| crystal | symmetry | case | functional | V/N [Å3/atom] | measured |
|---|---|---|---|---|---|
| Zr₉Ti | Amm2 | - | DFT-r2SCAN | 23 | - |
| AlTaO4 | F-43m | - | DFT-HSE06 | 24 | AlTaO4 (C2/m): volume = 11.73 Å³/atom (diffraction) |
| orthorhombic La₂CoO₄ | Cmce | - | DFT-r2SCAN | 14 | volume = 13.50 Å³/atom (diffraction) |
| Cs3Fe2I2Cl7 | C2/m | - | r²SCAN+U+rVV10 | 31 | - |
| Na2MgS2 | P-3m1 | - | r²SCAN+rVV10 | 20 | - |
| GdYSc₂O₆ | Pmc2₁ | - | DFT-PBE | 14 | - |
| KOs2O6 | P4/mmm | - | DFT-PBE | 13 | KOs2O6 (Fd-3m): volume = 14.25 Å³/atom (diffraction) |
| gallium orthotantalate | Pc | - | HSEsol | 10 | - |
| TiTaP | P6̄2m | - | DFT-PBE | 15 | - |
| Th3SnN | Pm-3m | - | DFT-r2SCAN | 25 | - |
| KBaRuO₄ | P4/nmm | - | r²SCAN+rVV10 | 15 | - |
| lanthanum hydroxide oxide | Pca2₁ | - | DFT-HSE06 | 13 | - |
| GdTl | P4/mmm | - | DFT-r2SCAN | 27 | - |
| K₄Nb₂S₁₁ | C2 | - | r²SCAN+rVV10 | 27 | K4Nb2S11 (Pca21): volume = 25.87 Å³/atom (293 K, diffraction) |
| wurtzite GaN | P63mc | - | r²SCANh | 11 | volume = 11.52 Å³/atom (diffraction) |
| ZrIn₃ | I4/mmm | - | DFT-r2SCAN | 22 | - |
| PdTa₂S₆ | C2/m | - | DFT-PBE | 23 | - |
| RbPaF₆ | Cmme | - | DFT-r2SCAN | 18 | volume = 17.73 Å³/atom (diffraction) |
| RbTaN₂ | I4̄2d | - | DFT-PBE | 20 | - |
| tribarium diphosphide | Immm | - | DFT-PBE | 45 | - |
| MgBe₂(PO₄)₂ | C2 | - | r²SCAN+U | 10 | - |
| Cs₃Tl₂In | I4/mmm | - | DFT-PBE | 61 | - |
| Ag₂Cd | P6̄2m | no spin | DFT-r2SCAN | 18 | - |
| LiCrSe2 | Cmmm | - | DFT-r2SCAN | 18 | - |
| SrCuBSe₃ | Cmcm | - | DFT-HSE06 | 26 | - |
| AuAlSe₂ | P4₂/m | - | HSEsol | 28 | - |
| PdSeS | Cm | - | r²SCAN+rVV10 | 19 | - |
| Rb₅Al₄F₁₇ | P4/mmm | - | DFT-r2SCAN | 15 | - |
| Zr2Cu4Zn | R-3m | - | DFT-r2SCAN | 15 | - |
| ZrGeTe | P4/nmm | - | DFT-PBEsol | 21 | volume = 21.42 Å³/atom (diffraction) |
| barium fluosilicate | R3̄m | - | DFT-r2SCAN | 13 | volume = 13.08 Å³/atom (diffraction) |
| WReB₂ | Amm2 | - | DFT-r2SCAN | 10 | - |